TiV2Si2C5 (space group R3m), on the lattice of TiMo2Si2C5; vdW-DF2; net magnetic moment μ 0.07 μ_B/atom
monoclinic TiNiGe2Si2 (space group C2, #5), at 5 GPa; PET-OMat-S (machine-learned potential); mean atomic volume 14.0 Å3/atom
gallium antimonide, biaxially strained by +1.5% in the (110) plane; r²SCAN+SOC; mean atomic volume 29.5 Å3/atom
orthorhombic ordered Sn0.75Si0.25O2 (space group Pmmm, #47), biaxially strained by -1% in the (010) plane; rigid-ion Morse (force field); mean atomic volume 10.9 Å3/atom
defect chalcopyrite cadmium thiogallate (space group I-4, #82); GGA-PBE; mean atomic volume 23.7 Å3/atom [expt.: volume = 22.37 Å³/atom (diffraction)]
HgZnF4 (space group Cmmm); SevenNet-0 (machine-learned potential); mean atomic volume 14.7 Å3/atom
orthorhombic BiGaPAs (space group Pmm2, #25); r²SCAN; calculated electronic band gap 0.00 eV
tetragonal ordered Mg0.5Zn0.5O (space group P-4m2, #115), under +3.6% shear between [100] and [001]; LDA; ε(0) 7.1